Simulation summary

Within SevenNet-l3i5 (machine-learned potential), TiZrSn2O6 in P4/mmm is found to have a ΔEf of -2.21 eV atom⁻¹.
In the lab, unstrained BN (hexagonal, AA' stacking, P63/mmc) shows a highest zone-centre phonon of 1367 cm⁻¹ (infrared spectroscopy). wurtzite boron nitride (-1.2% isotropic strain within the (0001) plane) was studied in PBE+D4 (remark: without LO-TO splitting), where its highest-frequency Γ mode without LO–TO splitting equals 1137 1/cm.
A sheet of MoSeTe was studied in PET-OMat-S (machine-learned potential), where its lowest zone-center optical phonon frequency (negative if imaginary) equals 84.60 1/cm.
Sn2GeSi in Pmm2 was studied in LDA, where its unit-cell edge length a equals 4.193 angstrom, its unit-cell parameter b equals 4.253 angstrom, its c-axis length equals 6.035 angstrom, its mass per unit volume equals 5.217 g/cc, its mean distance to the closest neighbouring atom equals 2.528 angstrom and its shortest bond length from Si to its first coordination sphere equals 2.460 angstrom.
A 2D slab of MoWS2Se2 was studied in GGA-PBE (remark: doubtful), where its ionization potential equals 5.31 eV.
Measurements on Ga3Pt2 (P-3m1) find a volume of 15.95 Å³/atom (diffraction). Ga3Pt2 in P-3m1 was studied in GGA-PBEsol, where its average volume per atom equals 16.3 Å³ per atom.
Within r²SCAN, W3CrC2N2 in Fmm2 is found to have an average volume per atom of 9.8 Å³ per atom.
RuTiSr2O6 in P4/mmm (+2.4% isotropic strain within the (001) plane) was studied in PET-OMat-S (machine-learned potential), where its average volume per atom equals 12.7 Å³ per atom.
Within GGA-PBE, HgZnSSe in P3m1 (-1.5% biaxial strain in the (0001) plane) is found to have an out-of-plane strain ε⊥ for the (0001) orientation of 1.101 %.
In experiments on Lu (P63/mmc), the volume is 29.69 Å³/atom (diffraction). Within PET-MAD-S 1.6 (machine-learned potential), fcc lutetium is found to have an average volume per atom of 28.3 Å³ per atom.
Within GGA-PBEsol, HfSnO4 in Cmmm (at 2.5 GPa) is found to have a unit-cell edge length a of 6.741 angstrom, a unit-cell parameter b of 6.794 angstrom, a c-axis length of 3.187 angstrom, a mass per unit volume of 8.219 g/cc, a mean distance to the closest neighbouring atom of 2.064 angstrom and a shortest bond length from Hf to its first coordination sphere of 2.063 angstrom.
Within GGA-PBE, TaSi5C6 in P3m1 (+2% isotropic strain within the (0001) plane) is found to have an out-of-plane strain ε⊥ for the (0001) orientation of -0.618 %.
Cd3Y in Fm-3m was studied in optB88-vdW (remark: without LO-TO splitting), where its highest-frequency Γ mode without LO–TO splitting equals 146 1/cm.
SnSiO4 in Cmmm (+0.8% uniaxial strain along [100]) was studied in r²SCAN, where its average volume per atom equals 9.9 Å³ per atom.
Mo4S5Se3 in Pm (Pm order with 55% unlike pairs) was studied in HSE, where its calculated Eg^dir equals 1.737 eV.
Within GGA-PBE, AlCo3YSi in P6_3/mmc is found to have a unit-cell edge length a of 5.223 angstrom, a c-axis length of 7.183 angstrom, a mass per unit volume of 6.277 g/cc and a mean distance to the closest neighbouring atom of 2.457 angstrom.
Within HSE, Cd3Zn3Sb4 in P-42m (at 6 GPa) is found to have a calculated band gap of 0.00 eV.
Au2Li in P6/mmm was studied in r²SCAN, where its lowest zone-center optical phonon frequency (negative if imaginary) equals -32.02 1/cm.
In the lab, Ga2CaAs2 (trigonal) shows a density of 4.793 g/cm³ (200 K, calculated from X-ray cell). Ga2CaAs2 in P2_1/c was studied in GGA-PBEsol, where its mass per unit volume equals 4.951 g/cc, its mean distance to the closest neighbouring atom equals 2.576 angstrom, its unit-cell edge length a equals 7.043 angstrom, its unit-cell parameter b equals 9.582 angstrom, its c-axis length equals 7.305 angstrom and its interaxial angle β in the conventional cell equals 116.3 deg.
In experiments on DyNiSb (F-43m), the volume is 20.92 Å³/atom (diffraction). DyNiSb in F-43m was studied in PBE+U, where its average volume per atom equals 21.6 Å³ per atom.
Within PET-OMAD-S (machine-learned potential), Zn5SSe4 in I-4m2 is found to have an average volume per atom of 21.7 Å³ per atom.
Al4NiIr2Mn in Cmmm was studied in SevenNet-l3i5 (machine-learned potential), where its average volume per atom equals 13.4 Å³ per atom.
Within GGA-PBEsol, NiPdSi in P-62m is found to have an average volume per atom of 12.3 Å³ per atom.
Nb2TaC3 in Immm was studied in LDA, where its electronic density of states near the Fermi level (within about 0.2 eV) equals 0.326 states/eV per atom.
TiTlOSe in Pmm2 was studied in HSE (remark: doubtful: the k-mesh, or the interpolation on it, may be too coarse), where its magnetic moment equals 0.15 Bohr magnetons per atom.
Within GGA-PBEsol, KLiGe2 in Imm2 is found to have an electron effective mass m* of 0.57 m₀.
In experiments on CsH (Fm-3m), the band gap is 4.4 eV (at zero pressure). rock-salt cesium hydride in Fm-3m was studied in GW (G₀W₀@PBE), where its calculated band gap equals 4.33 eV.
HfTe2 (hafnium ditelluride) in P-3m1 was studied in PBE+D3(BJ) (remark: without LO-TO splitting), where its highest-frequency Γ mode without LO–TO splitting equals 185 1/cm.
Ni2CoFeSi8 in P4mm was studied in PET-OMat-S (machine-learned potential) (remark: without LO-TO splitting), where its highest-frequency Γ mode without LO–TO splitting equals 370 1/cm.
ZnMg3O4 in C2/m was studied in GGA-PBE, where its smallest separation between any zinc atom and another atom equals 2.158 angstrom.
Within MACE-MPA-0 (machine-learned potential), Ti2WHfO8 in Cm (ε_[010] = +1.5%, uniaxial) is found to have an E_strain of 1.623 meV per atom and a stress along the uniaxial loading direction (positive for tension) of 2.566 GPa.
HfIn2CdO6 in P-6m2 was studied in r²SCAN, where its electronic density of states near the Fermi level (within about 0.2 eV) equals 0.105 states/eV per atom.